Computed values

Task: estimate the HSE06@PBE result for bulk Janus 3R-MoSSe.
Answer: calculated band gap E$_g$ 1.12 eV
When MoSSe (Janus 1H monolayer, P3m1) is measured, the optical gap is 1.75 eV (monolayer, 77 K, photoluminescence).

Q: What does PBE give for rock salt HfC?
A: The density of states within about 0.2 eV of the Fermi energy is 0.141 states/eV per atom, the isotropic shear modulus μ (Hill approximation) is 184.1 GPa, the Young's modulus (Voigt–Reuss–Hill average) is 440.2 GPa, the C$_{11}$ is 516.0 GPa, the C$_{12}$ is 103.6 GPa and the C$_{44}$ is 170.7 GPa.
In experiments on HfC (Fm-3m), the shear modulus is 193 GPa (B1 NaCl), the Young's modulus is 414 GPa, the C11 is 500 GPa (B1 NaCl, 298 K), the C12 is 114 GPa (B1 NaCl, 298 K) and the C44 is 180 GPa (B1 NaCl, 298 K).

Task: estimate the PBE result for rhombohedral InFeNiO$_4$ (space group No. 160) (remark: doubtful).
Answer: density of states within about 0.2 eV of the Fermi energy 0.843 states/eV per atom and highest spin moment of any atom 3.610 μ_B

Q: What does PBEsol give for orthorhombic ZrTa$_2$TiSi$_4$ (space group No. 47) (at 4.5 GPa)?
A: The a is 3.594 Å, the lattice parameter b is 4.505 Å, the lattice constant c is 7.497 Å, the calculated density is 8.389 g/cm3, the average nearest-neighbor distance ⟨d$_{NN}$⟩ is 2.575 Å and the shortest Ta–X distance (X in the first shell) is 2.576 Å.

Task: estimate the MACE-MPA-0 (machine-learned potential) result for cubic Li$_2$RhAl (space group No. 216) (+3.6% uniaxial strain along [110], other dimensions held).
Answer: energy relative to the unstrained structure 7.571 meV per atom and axial stress under uniaxial loading (tensile positive) 4.810 GPa

Task: estimate the GFN1-xTB (tight binding) result for rhombohedral CaTi$_4$Se$_8$ (space group No. 166) (remark: doubtful: it relaxed to a cell whose proportions differ from the given one's by over 8%).
Answer: density of states within about 0.4 eV of the Fermi energy 1.097 states/eV per atom

Q: What does PBE+D3 give for cubic TlPbI$_3$ (space group No. 221)?
A: The volume per atom is 48.2 Å³/atom.
Measurements on TlPbI3 (Cmcm) find a volume of 40.81 Å³/atom (diffraction).

Q: What does GLLB-SC give for cubic NbCoPb (space group No. 216)?
A: The calculated band gap E$_g$ is 1.47 eV.

Q: What does PBEsol give for BaSr2Cl6 (space group P-6) (-4.5% biaxial strain in the (0001) plane, other dimensions held)?
A: The calculated minimum vertical band gap is 4.519 eV.

Task: estimate the PBEsol result for GaAlN2 (space group Pmc21) (on the lattice of InAlN2).
Answer: average nearest-neighbor distance ⟨d$_{NN}$⟩ 2.005 Å and average nearest-neighbor distance at the 4-coordinate Ga site 2.055 Å

Task: estimate the WC result for Ni2Al3 (space group P-3m1) (on the lattice of Pt2Al3).
Answer: density of states within about 0.2 eV of the Fermi energy 0.302 states/eV per atom

Q: What does WC give for cubic InB$_3$P$_4$ (space group No. 215) (remark: doubtful)?
A: The isotropic shear modulus μ (Hill approximation) is 77.05 GPa, the Young's modulus (Voigt–Reuss–Hill average) is 191.9 GPa, the C$_{11}$ is 213.0 GPa, the C$_{12}$ is 82.16 GPa, the C$_{44}$ is 85.93 GPa and the polycrystalline Poisson's ratio ν (Hill average) is 0.246.

Q: What does MACE-MPA-0 (machine-learned potential) give for rhombohedral TiVC$_2$ (space group No. 166)?
A: The volume per atom is 9.5 Å³/atom.

Q: What does LDA give for InBN2 (space group P-4m2) (+1.5% uniaxial strain along [110])?
A: The lowest zone-center optical phonon frequency (negative if imaginary) is 252.8 cm⁻¹.

Task: estimate the r2SCAN result for monoclinic ordered PbS$_{0.375}$Se$_{0.625}$ (space group No. 12).
Answer: average nearest-neighbor distance at the 6-coordinate Pb site 3.051 Å

Task: estimate the AM05 result for Mg4Al6O12S (space group I-43m).
Answer: heat of formation -2.77 eV/atom

Q: What does PBE give for In6AlSb7 (space group Cm) (on the lattice of Ga6AlSb7)?
A: The calculated band gap E$_g$ is 0.64 eV.

Q: What does r2SCAN give for rhombohedral MgZnHfSnO$_6$ (space group No. 146) (+2.4% uniaxial strain along [0001])?
A: The a is 5.216 Å, the lattice constant c is 14.57 Å, the calculated density is 7.006 g/cm3, the average nearest-neighbor distance ⟨d$_{NN}$⟩ is 2.014 Å, the shortest Mg–X distance (X in the first shell) is 2.032 Å and the longest Mg bond length in the first coordination shell is 2.183 Å.

Task: estimate the PBE result for cubic CoNiSi (space group No. 216).
Answer: density of states within about 0.2 eV of the Fermi energy 1.597 states/eV per atom, average v$_F$ 1.918 10⁵ m/s, spin polarization near E$_F$ -66.94 % and highest spin moment of any atom 1.311 μ_B

Task: estimate the LAK result for a two-dimensional structure of SnSSe.
Answer: ionisation energy 6.46 eV

Q: What does PBE0 give for chalcopyrite CuGaSe$_2$?
A: The calculated band gap E$_g$ is 1.97 eV.
When CuGaSe2 (I-42d) is measured, the band gap is 1.63 eV (chalcopyrite, 298 K, one of two listed values).

Q: What does GFN1-xTB (tight binding) give for In2GaAlN4 (space group Pm)?
A: The volume per atom is 14.7 Å³/atom.

Q: What does LDA give for tetragonal FeGa$_2$Te$_4$ (space group No. 111) (remark: doubtful: it includes the strain energy of another functional's geometry)?
A: The heat of formation is -0.06 eV/atom.

Task: estimate the PW91 result for tetragonal NiCu$_2$Be (space group No. 123) (on the lattice of NiCu2Zn).
Answer: density of states within about 0.2 eV of the Fermi energy 0.315 states/eV per atom, average v$_F$ 6.114 10⁵ m/s and highest spin moment of any atom 0.000 μ_B